Simulation summary

We ran PET-OMAD-S (machine-learned potential) on hexagonal LaZnAsN (P6$_3$mc, hexagonal) and found that its enthalpy of formation is -0.69 eV/atom. When hexagonal Zr$_2$Ga (P6$_3$/mmc, hexagonal) is calculated with r2SCAN+D3(BJ), the enthalpy of formation is -0.52 eV/atom. Measurements on Zr2Ga (I4/mcm) find a formation enthalpy of -160.2 kJ/mol (powder, high-temperature direct synthesis calorimetry). When orthorhombic ScHfTi$_6$ (Amm2, orthorhombic) is calculated with MACE-MPA-0 (machine-learned potential), the enthalpy of formation is 0.05 eV/atom. When orthorhombic Ni$_2$AgSn (Ama2, orthorhombic) is calculated with PET-OMat-S (machine-learned potential), the enthalpy of formation is 0.01 eV/atom. We ran SevenNet-0 (machine-learned potential) on rhombohedral ZnInF$_6$ (R$\bar{3}$, rhombohedral) and found that its enthalpy of formation is -2.04 eV/atom. We ran GGA-PBEsol on monoclinic Sr$_4$Ni$_2$AgAuAl$_8$ (Cm, monoclinic) and found that its enthalpy of formation is -0.41 eV/atom. We ran r2SCAN+D3(BJ)-ATM on orthorhombic Ga$_2$GeO$_5$ (Pnnm, orthorhombic) and found that its enthalpy of formation is -1.99 eV/atom. When monoclinic Pb$_2$Ge$_8$Se$_3$STe$_6$ (Cm, monoclinic) is calculated with r²SCAN, the enthalpy of formation is -0.16 eV/atom.